DFT results

## HfPd$_{6}$Pt$_{5}$ [Immm, No. 71]
r²SCAN results
theoretical band gap with spin-orbit coupling: 0.00 eV

## In$_{2}$Se [I4$_{1}$/amd, No. 141]
HSE06 results
theoretical band gap with spin-orbit coupling: 0.00 eV

## NiAu7 [Fm-3m]
r²SCAN results
theoretical band gap with spin-orbit coupling: 0.00 eV

## PtAu$_{2}$Zn$_{3}$ [C2/c, No. 15]
r²SCAN results
theoretical band gap with spin-orbit coupling: 0.00 eV

## Ti$_{2}$CuAu$_{2}$ [C2/m, No. 12]
r²SCAN results
theoretical band gap with spin-orbit coupling: 0.00 eV

## Ca$_{4}$CmO(BO$_{3}$)$_{3}$ [Cm, No. 8]
r²SCAN results
theoretical band gap with spin-orbit coupling: 3.62 eV

## TiPd12Sn3 [P4/mmm]
r²SCAN results
theoretical band gap with spin-orbit coupling: 0.00 eV

## Ag$_{2}$BiGeS$_{4}$ [Pmn2$_{1}$, No. 31]
HSE06 results
theoretical band gap with spin-orbit coupling: 0.00 eV

## MgHf$_{3}$In$_{4}$ [Pmna, No. 53]
r²SCAN results
theoretical band gap with spin-orbit coupling: 0.00 eV

## ZrPTe [Immm, No. 71]
r²SCAN results
theoretical band gap with spin-orbit coupling: 0.00 eV

## AgBiO(AsO$_{4}$) [C2/c, No. 15]
HSE06 results
theoretical band gap with spin-orbit coupling: 0.00 eV

## FeCu$_{4}$Au$_{5}$ [P4/mmm, No. 123]
r²SCAN results
theoretical band gap with spin-orbit coupling: 0.00 eV

## PbTiSbO$_{6}$ [P-31c, No. 163]
HSE06 results
theoretical band gap with spin-orbit coupling: 0.00 eV

## PaIrSi$_{2}$ [Cmcm, No. 63]
r²SCAN results
theoretical band gap with spin-orbit coupling: 0.00 eV

## PtBe$_{12}$ [I4/mmm, No. 139]
r²SCAN results
theoretical band gap with spin-orbit coupling: 0.00 eV

## Ti6Sn5 [P63/mmc]
r²SCAN results
theoretical band gap with spin-orbit coupling: 0.00 eV
experiment: band gap 0 eV (a metal, no gap)